Calculated properties

| compound | space group | case | theory | remark | result | measured |
|---|---|---|---|---|---|---|
| Fe₂Ir (1 3 1) | Cmcm | - | DFT-r2SCAN | - | surface energy 2.48 J/m2 | - |
| 2H-gallium monosulfide | - | - | r2SCAN+rVV10 | - | lattice thermal conductivity along a at 300 K by the Boltzmann equation in r2SCAN 39.53 W/(m K); lattice thermal conductivity along b at 300 K by the Boltzmann equation in r2SCAN 39.53 W/(m K); lattice thermal conductivity along c at 300 K by the Boltzmann equation in r2SCAN 2.22 W/(m K); free path beyond which half of the heat is carried at 300 K by the Boltzmann equation in r2SCAN 140.2 nm; mean lattice thermal conductivity with one isotope of each element at 300 K by the Boltzmann equation in r2SCAN 29.06 W/(m K); share of the heat-carrying phonons' scattering that is by four-phonon collisions at 300 K by the Boltzmann equation in r2SCAN 10.5 % | thermal conductivity = 10 W/(m K) (single crystal, in the basal plane, 295 K, steady-state heat flow) |
| CrIrO₄ | Cmmm | wavelength: 633, thickness: 10 | r2SCAN, for the best-conducting or the mean polarisation | above a zero of ε1 at 0.68 eV that is too damped to count | energy of the lowest plasmon for the best-conducting or the mean polarisation 11.70 eV | - |
| Sc₂MnH₆ (1 1 1) | Fm3̄m | - | DFT-r2SCAN | - | work function 2.51 eV | - |
| KNi3S3 | P63/m | - | r2SCAN+rVV10, from the Fermi surface | - | mean plasma frequency 2.41 eV | - |
| TiV2Mo3B4 | Amm2 | (122) surface | DFT-r2SCAN | - | surface energy 3.22 J/m2 | - |
| Y4CuTe3 | Cmmm | - | Boltzmann equation in the hybrid HSE06 | without scattering by electrons; metallic, and in good metals electrons carry most of the heat; the lattice part leaves out scattering by electrons, so may be too high | ratio of the best direction's lattice thermal conductivity to the worst's at 300 K by the Boltzmann equation in HSE06 1.29; lattice thermal conductivity in its worst direction at 300 K by the Boltzmann equation in HSE06 6.38 W/(m K); mean lattice thermal conductivity in HSE06 at 300 K 7.42 W/(m K) | - |
| TbScTe (1 1 1) | P4/nmm | - | DFT-PBEsol | - | work function 3.27 eV | - |
| K₂PdAs₂ | Cmcm | - | r2SCAN+rVV10 | - | density 4.05 g/cm³; energy above competing phases -68 meV/atom; cohesive energy 3.09 eV/atom | - |
| CaMg₃(CO₃)₄ | R3̄ | - | r2SCAN, of the electrons alone, at long wavelengths | - | birefringence 0.172; refractive index 1.632 | CaMg3(CO3)4 (huntite, R32): refractive index = 1.615 (powder, at 589 nm, approximate, orientation unresolved, grains under 2 um, oil immersion) |
| K₅Bi₂Sb₂ (2 0 1̄) | C2/m | - | DFT-r2SCAN | perhaps lowered by a distortion | surface energy 0.20 J/m2 | - |
| Zn₃In₂Te₆ | R3 | - | phonons at Γ and the response to a field (r2SCAN+rVV10) | - | static permittivity, as AMSET was given it 11.4; polar phonon's effective energy 20 meV | - |
| Tb2Pt3Al5 | Cmc21 | - | DFT-r2SCAN | - | formation energy -1.10 eV/atom | - |
| Sm2MgCu2 | P4/mbm | - | DFT-r2SCAN | 4f moments left out | magnetic moment 0.00 μB/atom | - |
| ScAs5O14 | P21/c | no spin | DFT-r2SCAN | - | density 3.92 g/cm³; cohesive energy 4.41 eV/atom | - |
| Ta₂BN | Cmcm | - | Eliashberg theory (on r2SCAN's linear response, with PBEsol's spin-orbit correction) | - | coherence length without defects 204 nm; product of λ and the phonons' mean square energy in r2SCAN, with any correction for spin-orbit coupling 687 meV²; logarithmic mean energy of the phonons that couple in r2SCAN, with any correction for spin-orbit coupling 20.7 meV | - |
| GeSi₂S₆ | C2/c | - | strained cells' levels (r2SCAN, without spin-orbit coupling) | - | holes' deformation potential 1.3 eV | - |
| AuCrS₂ | R3̄m | - | DFT-r2SCAN | - | formation energy -0.76 eV/atom | - |
| CdSnSb2 | I-42d | - | r2SCAN+rVV10 | - | shear modulus 20 GPa; Young's modulus 52 GPa | - |
| Bi₃GaS₆ | Cmc2₁ | - | DFT-HSE06 | - | volume 24.9 Å³/atom | - |
| ErCd₄ (0 1 1) | Imma | - | DFT-r2SCAN | - | work function 3.99 eV | - |
| ScPdSn (101̄2) | P6̄2c | - | DFT-r2SCAN | - | surface energy 1.20 J/m2 | - |
| ilmenite-type zinc metagermanate | - | - | DFT-HSE06 | - | calculated band gap 4.45 eV | - |
| YAlCO | R-3m | - | a calculation of effective masses (r2SCAN on HSE06's structure, without spin-orbit coupling) | - | distance from the electrons' edge to the other spin's 0.00 eV; electrons' distance to the next band at their edge 1.87 eV; holes' least distance to the next band, among the states near their edge 0.00 eV; hole mass in the lightest direction 0.42 mₑ; hole mass in the heaviest direction 41.64 mₑ; distance from the holes' edge to the other spin's 0.00 eV | - |